First-principles data

Zn substituting for Sn in Ca2SnO4 (Pbam) (1 in 4) was studied in CAM-B3LYP, where its computed largest spacing between adjacent energy levels near the Fermi level equals 3.050 eV, its total magnetic moment per cell equals 2 μB and its maximum site-projected spin moment equals 0.333 μB. In experiments on undoped Ca2SnO4 (Pbam), the band gap is 5.05 eV.
Tantalum replacing niobium in Ca2LaNbO6 (R3, no. 146) (1 of 4 replaced) was studied in hybrid DFT (HSE06), where its computed largest spacing between adjacent energy levels near the Fermi level equals 5.354 eV and its computed energy of the lowest unoccupied state relative to the highest occupied state equals 5.354 eV.
ordered Sn0.0625Ge0.75Si0.1875 (Pm, no. 6) was studied in DFT (r2SCAN), where its computed largest spacing between adjacent energy levels near the Fermi level equals 0.280 eV and its computed energy of the lowest unoccupied state relative to the highest occupied state equals 0.280 eV.
Within GW (G0W0 from r2SCAN), silicon replacing gallium (4-fold site) in Ga4VO8 (C2/m, no. 12) (1 of 8 replaced) is found to have a computed largest spacing between adjacent energy levels near the Fermi level of 1.918 eV and a computed energy of the lowest unoccupied state relative to the highest occupied state of 1.898 eV.
ordered Cd0.25Zn0.75Se0.5Te0.5 (Amm2, no. 38) was studied in r2SCAN+D3(BJ), where its computed largest spacing between adjacent energy levels near the Fermi level equals 1.107 eV and its computed energy of the lowest unoccupied state relative to the highest occupied state equals 1.107 eV.
Cs2PdCl4 (P4/mmm, no. 123) was studied in r2SCANh, where its computed largest spacing between adjacent energy levels near the Fermi level equals 2.969 eV and its computed energy of the lowest unoccupied state relative to the highest occupied state equals 2.969 eV.
Ca3PBr3 (Pm-3m, no. 221) was studied in PBEsol+D3(BJ), where its computed largest spacing between adjacent energy levels near the Fermi level equals 1.675 eV and its computed energy of the lowest unoccupied state relative to the highest occupied state equals 1.675 eV.
ordered Rb1.5K0.5CuP (Pm, no. 6) was studied in GW (G0W0 from r2SCAN), where its computed largest spacing between adjacent energy levels near the Fermi level equals 1.765 eV and its computed energy of the lowest unoccupied state relative to the highest occupied state equals 1.765 eV.
ordered In0.6Ga0.4N (R3m, no. 160) was studied in r2SCAN+D4, where its computed largest spacing between adjacent energy levels near the Fermi level equals 0.366 eV and its computed energy of the lowest unoccupied state relative to the highest occupied state equals 0.366 eV.
Within evGW0@r2SCAN, Sr2InTaO6 (C2/m) is found to have a computed largest spacing between adjacent energy levels near the Fermi level of 6.232 eV and a computed energy of the lowest unoccupied state relative to the highest occupied state of 6.232 eV. Measurements on Sr2InTaO6 (P21/c) find a band gap of 3.84 eV (powder, diffuse reflectance).
Bromine replacing selenium in Cu3NbSeTe3 (R3m, no. 160) (1 of 4 replaced) was studied in r2SCAN+D3(BJ), where its computed largest spacing between adjacent energy levels near the Fermi level equals 0.924 eV and its computed energy of the lowest unoccupied state relative to the highest occupied state equals 0.000 eV.
A neutral potassium self-interstitial in K2SnTeO6 (R3, no. 146) (supercell size: 40 atoms) was studied in rSCAN, where its computed largest spacing between adjacent energy levels near the Fermi level equals 3.149 eV and its computed energy of the lowest unoccupied state relative to the highest occupied state equals 0.000 eV.